Crystal, Space group, Case, experiment, Method, Result
trigonal TiSn3S4Se4, P3m1, "Sb replacing Sn (next to 6 Se), substitution level 1/9", -, PBE+D3(BJ), a-axis lattice constant 3.680 Å; cell parameter along the c axis 23.60 Å; avg. dopant–NN distance (6 neighbors) 2.717 Å; lattice volume change on a per-atom basis 0.006 %
TaAs, I41md, -, "a = 3.437, c = 11.656 Å (body-centred tetragonal, earlier structural studies)", PBE, a-axis lattice constant 3.465 Å; cell parameter along the c axis 11.76 Å; mass density 12.04 g/cm³; average nearest-neighbor distance ⟨dNN⟩ 2.624 Å; minimum nearest-neighbour distance 2.624 Å
triclinic Sc4Se3Te3, P1, -, -, PBEsol, a-axis lattice constant 6.676 Å; unit cell dimension b 6.676 Å; cell parameter along the c axis 6.953 Å
ecandrewsite (ZnTiO3), -, -, "a = 5.078, c = 13.924 Å (single crystal, single-crystal X-ray diffraction)", PBEsol, a-axis lattice constant 5.064 Å; cell parameter along the c axis 13.83 Å
lautite (CuAsS), -, -, "a = 11.347, b = 3.753, c = 5.453 Å (298 K, diffraction, on the paper's own axes); CuAsS (lautite, Pna21): density = 4.818 g/cm³ (calculated from X-ray cell)", PBEsol, a-axis lattice constant 11.25 Å; unit cell dimension b 3.755 Å; cell parameter along the c axis 5.356 Å; mass density 5.005 g/cm³; average nearest-neighbor distance ⟨dNN⟩ 2.261 Å; minimum nearest-neighbour distance 2.252 Å
hexagonal Pd6Ge2Si, P-6, "Ga replacing Ge (3-fold site), 25% Ga doping", -, PBEsol, a-axis lattice constant 6.591 Å; cell parameter along the c axis 3.476 Å; avg. dopant–NN distance (3 neighbors) 2.445 Å; lattice volume change on a per-atom basis 0.058 %
orthorhombic TiTaSi2, Immm, "Hf replacing Ti, substitution level 1/8", -, PBEsol, a-axis lattice constant 3.561 Å; unit cell dimension b 4.490 Å; cell parameter along the c axis 7.495 Å; avg. dopant–NN distance (12 neighbors) 2.846 Å; lattice volume change on a per-atom basis 1.197 %
SrZrO3, Imma, -, SrZrO3 (Pnma): density = 5.48 g/cm³, PBEsol, a-axis lattice constant 5.801 Å; unit cell dimension b 8.145 Å; cell parameter along the c axis 5.821 Å; mass density 5.477 g/cm³; average nearest-neighbor distance ⟨dNN⟩ 2.170 Å; mean bond length at the Sr site for 5-fold coordination 2.580 Å
rock-salt LaTe, Fm-3m, -, a = 6.435 Å, r2SCAN, a-axis lattice constant 6.491 Å
In2Ga2SSe3, P3m1, "Cd substituting for Ga (next to 1 Ga and 3 Se), 25% Cd", -, PBE+D3(BJ), a-axis lattice constant 3.882 Å; cell parameter along the c axis 16.18 Å; avg. dopant–NN distance (4 neighbors) 2.614 Å; lattice volume change on a per-atom basis 1.167 %
rhombohedral Mg2GeSiO6, R3, -, -, PBE, a-axis lattice constant 4.901 Å; cell parameter along the c axis 13.77 Å
cubic PdSe2, Pa-3, "Cu replacing Pd, substitution level 1/8", -, PBEsol, a-axis lattice constant 6.140 Å; avg. dopant–NN distance (6 neighbors) 2.549 Å; lattice volume change on a per-atom basis -0.601 %
Ni2GeSi, P21/m, -, -, PBE, a-axis lattice constant 5.292 Å; unit cell dimension b 3.405 Å; cell parameter along the c axis 5.769 Å; mass density 6.966 g/cm³; average nearest-neighbor distance ⟨dNN⟩ 2.317 Å; conventional unit cell angle β 90.03 °
rhombohedral Sn2GeSi, R3m, -, -, PBE, a-axis lattice constant 4.310 Å; cell parameter along the c axis 21.67 Å
tetragonal MnNi3Al2, P4/mmm, "Pd replacing Ni (next to 8 Al), substitution level 1/12", -, r2SCAN, a-axis lattice constant 2.908 Å; cell parameter along the c axis 8.631 Å; avg. dopant–NN distance (8 neighbors) 2.563 Å; lattice volume change on a per-atom basis 1.880 %
fcc Ac, -, -, "Ac (fcc, Fm-3m): density = 10.07 g/cm³ (298 K, X-ray)", r2SCAN, a-axis lattice constant 5.702 Å; mass density 8.134 g/cm³; average nearest-neighbor distance ⟨dNN⟩ 4.032 Å; mean bond length at the Ac site for 12-fold coordination 4.032 Å
Pt3SSe5, P3m1, -, -, PBE+D3(BJ), a-axis lattice constant 3.740 Å; cell parameter along the c axis 14.36 Å
Ac2O2BrCl, P4mm, "S substituting for Cl, 1 in 4", -, r2SCAN, a-axis lattice constant 4.272 Å; cell parameter along the c axis 7.476 Å; avg. dopant–NN distance (18 neighbors) 3.638 Å; lattice volume change on a per-atom basis 0.691 %
B11 TiAu, P4/nmm, -, "a = 3.335, c = 6.028 Å", PBE, a-axis lattice constant 3.347 Å; cell parameter along the c axis 6.114 Å
hexagonal ZrO, -, -, -, PBE, a-axis lattice constant 5.313 Å; cell parameter along the c axis 3.201 Å; mass density 6.827 g/cm³; average nearest-neighbor distance ⟨dNN⟩ 2.193 Å; mean bond length at the Zr site for 3-fold coordination 2.233 Å
rhombohedral NbMoAl10, R-3, "Zn replacing Al (next to 9 Al and 3 Nb), 10% Zn doping", -, r2SCAN, a-axis lattice constant 4.964 Å; cell parameter along the c axis 26.19 Å; avg. dopant–NN distance (12 neighbors) 2.798 Å; lattice volume change on a per-atom basis -0.063 %
rhombohedral RbLaO2, R-3m, "S replacing O, substitution level 1/14", -, PBE, a-axis lattice constant 3.794 Å; cell parameter along the c axis 20.16 Å; avg. dopant–NN distance (3 neighbors) 2.911 Å; lattice volume change on a per-atom basis 3.928 %
tetragonal SnSi2Ge3, I-4m2, -, -, PBE, a-axis lattice constant 4.100 Å; cell parameter along the c axis 17.44 Å; mass density 4.450 g/cm³; average nearest-neighbor distance ⟨dNN⟩ 2.485 Å; closest contact distance among atoms other than hydrogen 2.456 Å
orthorhombic PbSnO2, Imma, -, -, rev-vdW-DF2, a-axis lattice constant 5.536 Å; unit cell dimension b 5.592 Å; cell parameter along the c axis 9.956 Å; mass density 7.714 g/cm³; average nearest-neighbor distance ⟨dNN⟩ 2.257 Å; average layer spacing d_avg 4.978 Å